Calculated properties

La4GaSb in C2/c, (100) surface, 8.2 Å film by GGA-PBEsol -> E_surf 1.05 J/m²
ScPoBr in Pmmn, sheet, 1 layer by HSE06+D3 -> electron affinity 4.08 eV
tetragonal ScPt₁₂Sn₃ in P4/mmm by GGA-PBEsol -> near-Fermi-level density of states (DOS, window half-width ≈ 0.4 eV) 0.425 states/eV per atom
rhombohedral NbS₂ in R3m, atomically thin sheet, 1L by vdW-DF2 -> calculated Eg 0.00 eV [lab value: bulk NbS2 (P63/mmc): band gap = 0 eV (a metal, no gap)]
orthorhombic Br₄ICl₃ in Imm2 by rev-vdW-DF2 -> bulk modulus 12 GPa
tetragonal Zr₄PtGa in P4/mcc by r²SCAN -> a 6.700 Å, lattice parameter c 5.452 Å, mass density 8.546 g/cm3, mean nearest-neighbor separation 2.814 Å, shortest nearest-neighbor distance 2.726 Å
hexagonal Co₅Ni in P6̄2m by r²SCAN -> near-Fermi-level density of states (DOS, window half-width ≈ 0.4 eV) 0.776 states/eV per atom, spin polarisation in the vicinity of the Fermi level -65.29 %, maximum atom-resolved spin moment 1.770 μB
t-Na₃SbS₄ by GGA-PBEsol -> cell volume per atom 22.6 Å^3/atom [lab value: volume = 23.39 Å³/atom (diffraction)]
Yb5Ag3 in Fmmm, Ca substituting for Yb (9-fold site), 1 in 20 by HSE -> near-Fermi-level density of states (DOS, window half-width ≈ 0.4 eV) 0.521 states/eV per atom
Ca₂Au₂Zn, film, in (100) orientation,, around 11 Å in thickness, indices relative to the ordered structure's axes, outermost Ca exchanged for Y by r²SCAN -> E_vac − EF 3.09 eV
trigonal Bi₂STeCl₂ in P3m1 by HSE06+D3(BJ) -> calculated max. energy gap near EF 1.591 eV, calculated E_gap (HOMO-LUMO) 1.591 eV
tetragonal WPt₅Cu₄ in P4/mmm by GGA-PBEsol -> near-Fermi-level density of states (DOS, window half-width ≈ 0.2 eV) 0.762 states/eV per atom
Y3PtPd2In3 in P31m, neutral H interstitial, 27-atom cell by HSE -> near-Fermi-level density of states (DOS, window half-width ≈ 0.4 eV) 0.503 states/eV per atom
InGa3Al4P8 in R3m, neutral P vacancy (site 8 of 8), 48-atom cell by HSE (remark: doubtful) -> calculated max. energy gap near EF 0.850 eV, cell spin magnetic moment 1 μB
LiFeCl4 in I-4, (100) surface, 8.4 Å film by r²SCAN -> E_surf 0.11 J/m²
orthorhombic AgSbS₂ in Pnma, (100) surface plane, slab thickness = 6.2 Å by GGA-PBEsol -> electron affinity 5.04 eV
trigonal MoP in P3m1, W substituting for Mo, site fraction 1/18 by GGA-PBEsol -> near-Fermi-level density of states (DOS, window half-width ≈ 0.4 eV) 0.399 states/eV per atom
HfV6Sn6 in P6/mmm, (10-11) surface, 8.3 Å film by r²SCAN -> E_surf 1.47 J/m²
tetragonal Pd₉AgBi₂ in P4/mmm, neutral interstitial O atom, 24-atom cell, chemical potentials of the pure elements by BLYP (remark: doubtful: it includes the strain energy of another functional's geometry) -> E_form 1.59 eV
monoclinic PtNiCu₂Al₆ in Cm, (010) surface plane, slab thickness = 8.3 Å by HSE -> E_vac − EF 4.78 eV
monoclinic BaCaLa₂Rh in P2/m, Cd substituting for Ca, site fraction 1/6 by r²SCAN+D3(BJ)-ATM -> ΔE_sub -0.25 eV
cubic HfRuCoAl in F4̄3m, Zn substituting for Al, site fraction 1/8 by rev-vdW-DF2 (remark: doubtful: it includes the strain energy of another functional's geometry) -> ΔE_sub 1.28 eV
HfPtPb, film, in (110) orientation,, thickness ≈ 11 Å, Sn substituted for the outermost Pb by SOGGA -> near-Fermi-level density of states (DOS, window half-width ≈ 0.2 eV) 0.544 states/eV per atom
monoclinic Hf₂ZrVS₈ in P2/m, P substituting for S (next to 2 Hf and 1 V), site fraction 1/16 by PET-OMat-S (machine-learned potential) (remark: doubtful: it includes the strain energy of another functional's geometry) -> ΔE_sub 1.64 eV